Simulation summary

With DFT (PBE), we obtain for ordered Cs0.5Rb0.5O (space group Imm2) a volume of 25.3 Å³/atom.
With MACE-MPA-0 (machine-learned potential), we obtain for PdNiSi2 (space group Pmn21) a volume of 13.5 Å³/atom.
With r2SCAN meta-GGA, we obtain for RuNi2Al3 (space group P2/m) a volume of 12.3 Å³/atom.
Calculations on LiAgNb2O6 (space group R3) with PET-OMAD-S (machine-learned potential) yield a volume of 12.1 Å³/atom.
Calculations on Sn4InSb3Se10 (space group Pm) with DFT (PBEsol) yield a volume of 27.2 Å³/atom.
With DFT (PBEsol), we obtain for AgCuAl (space group Imm2) a volume of 14.1 Å³/atom.
Calculations on ordered Al0.5In0.5P0.5As0.5 (space group I212121) with PET-OMAD-S+D3(BJ) (machine-learned potential) yield a volume of 23.3 Å³/atom.
With DFT (PBEsol), we obtain for ZnSiP2 (zinc silicon phosphide) (space group R3m) a volume of 18.9 Å³/atom.
With DFT (PBEsol), we obtain for Sc5InO9 (space group Cm) a volume of 11.2 Å³/atom.
Calculations on NbWS4 (space group Cm) with DFT-LDA yield a volume of 17.3 Å³/atom.
With DFT (PBE), we obtain for CoSbS (space group P213) a volume of 16.6 Å³/atom. Experiment gives CoSbS (Pmn21) a volume of 17.15 Å³/atom (diffraction).
With MACE-MPA-0 (machine-learned potential), we obtain for AlGaZnO4 (space group Cm) a volume of 10.7 Å³/atom.
Calculations on 4H-silicon carbide (space group P63mc) with r2SCAN meta-GGA yield a volume of 10.3 Å³/atom. When SiC (24-layer polytype, R3m) is measured, the volume is 10.37 Å³/atom (diffraction).
Calculations on TaSnSe4 (space group P2/m) with optB88-vdW yield a volume of 26.1 Å³/atom.
With DFT (PBEsol), we obtain for HfO2 (hafnia) (space group Pbca) a volume of 11.4 Å³/atom. As measured, it has a volume of 11.04 Å³/atom (diffraction).
Calculations on ordered AlP0.5As0.5 (space group Pmn21) with DFT-LDA yield a volume of 21.2 Å³/atom.
With PET-MAD-S 1.6 (machine-learned potential), we obtain for ordered AlAs0.5Sb0.5 (space group P3m1) a volume of 26.2 Å³/atom.
With PET-MAD-S 1.6 (machine-learned potential), we obtain for In3GaTe2Se2 (space group C2) a volume of 30.4 Å³/atom.
With SCAN, we obtain for cubic SrTiO3 (space group Pm-3m) a volume of 12.0 Å³/atom. Experimentally, SrTiO3 (Pm-3m) has a volume of 11.91 Å³/atom (diffraction).
Calculations on ordered Al0.75In0.25Se (space group P1) with rVV10 yield a volume of 26.9 Å³/atom.
With SevenNet-0 (machine-learned potential), we obtain for ordered Sr0.5Ca1.5Pd2In (space group P1) a volume of 24.3 Å³/atom.
Calculations on VB2 (vanadium diboride) (space group Cmmm) with MACE-MPA-0 (machine-learned potential) yield a volume of 7.8 Å³/atom. Measurements on VB2 (P6/mmm) find a volume of 7.93 Å³/atom (295 K, diffraction).
Calculations on ordered Mg0.25Zn0.75O (space group Cm) with PET-MAD-S 1.6 (machine-learned potential) yield a volume of 11.8 Å³/atom.
Calculations on Hf (hafnium) (space group Cmcm) with DFT (PBEsol) yield a volume of 21.5 Å³/atom. When Hf (P63/mmc) is measured, the volume is 22.38 Å³/atom (diffraction).